crystal  space group  system  theory  remark  result  expt.
AgPd2AuSn2  P-3m1  (10-10) surface, 8.0 Å film  DFT (LDA)  doubtful: it includes the strain energy of another functional's geometry  specific surface energy 1.2 J m⁻²  -
Cd9TeSe8  Cm  close pair  hybrid DFT (HSE06)  -  theoretical maximum gap around the Fermi energy 1.509 eV; theoretical energy gap between occupied and unoccupied states 1.509 eV  -
(10-10)-oriented KMgSb surface  No. 186  8.3 Å slab  DFT (r2SCAN)  -  ionization energy 2.6 eV  -
(110)-oriented zinc-blende ZnSe surface  No. 216  8.0 Å slab  DFT-PBEsol  -  electron affinity 3.8 eV  electron affinity = 4.12 eV ((110) face, photoemission ionisation energy minus band gap)